DFT results

| Compound | Space group | Case | Method | Remark | Result | lab value |
|---|---|---|---|---|---|---|
| HfZrSi2O8 | I-4 | +2.4% biaxial strain in the (001) plane | r2SCAN | - | E_strain 17.18 meV/atom; average in-plane stress (tensile positive) 11.32 GPa | - |
| rhombohedral LaPd2Cd | R-3m, #166 | - | PET-OMat-S (machine-learned potential) | - | bulk modulus 67 GPa | - |
| Au5Sn | R32 | at 20 GPa | rev-vdW-DF2 | - | atomic volume 16.5 A^3/atom | Au5Sn (R32) at ambient pressure: volume 17.88 Å³/atom (diffraction) |
| tetragonal Al2SnSe | I-42d, #122 | (110) plane strained biaxially by +2% | PET-MAD-S 1.6 (machine-learned potential) | - | atomic volume 27.5 A^3/atom | - |
| Sc9Hf2Zr | Immm | -2.25% uniaxial strain along [010] | HSE06 | - | calculated band gap 0.00 eV | - |
| tetragonal Ta2Ru | P4/mmm, #123 | - | LDA | - | formation energy from the elements -0.26 eV/atom | - |
| orthorhombic V2MoO8 | Cmm2, #35 | uniaxial ε_[001] = +2%, ε⊥ = 0 | r2SCAN | - | avg. NN distance rNN 1.719 Å; shortest V–neighbor distance in the first coordination shell 1.578 Å; distance from vanadium to the furthest atom in its first coordination sphere 2.007 Å | - |
| monoclinic Sn2TiSe4Te2 | C2/m, #12 | - | r²SCAN+D3(BJ)-ATM+SOC | - | formation energy from the elements -0.57 eV/atom | - |
| Cs2AgRhH6 | P-3m1 | - | PET-OMAD-S (machine-learned potential) | - | bulk modulus 22 GPa | - |
| orthorhombic Nb11Os | Immm, #71 | external pressure of 3 GPa | r2SCAN | - | atomic volume 17.3 A^3/atom | - |
| epsilon-iron | - | - | LDA | without LO-TO splitting | ω_max(Γ) 352 cm-1 | - |
| TaPd2 | Immm | -0.75% uniaxial strain along [001] | HISS | doubtful: it relaxed to a cell whose proportions differ from the given one's by over 8% | atomic volume 15.4 A^3/atom | unstrained TaPd2 (Immm): volume 15.36 Å³/atom (diffraction) |
| monoclinic CaClI | C2/m, #12 | uniaxial strain ε = +3% along [001] | PBEsol+D3(BJ) | - | calculated minimum direct energy gap 4.064 eV | - |
| cubic Ca4Te3O | Pm-3m, #221 | - | SOGGA | - | electron effective mass 0.32 m0 | - |
| orthorhombic SiC (silicon carbide) | Imm2, #44 | (100) plane strained biaxially by +0.8% | r2SCAN | - | E_strain 2.361 meV/atom; average in-plane stress (tensile positive) 4.330 GPa | - |
| Sr4Sc4In3Ga | I4mm | +1% uniaxial strain along [110] | optB88-vdW | - | calculated band gap 0.00 eV | - |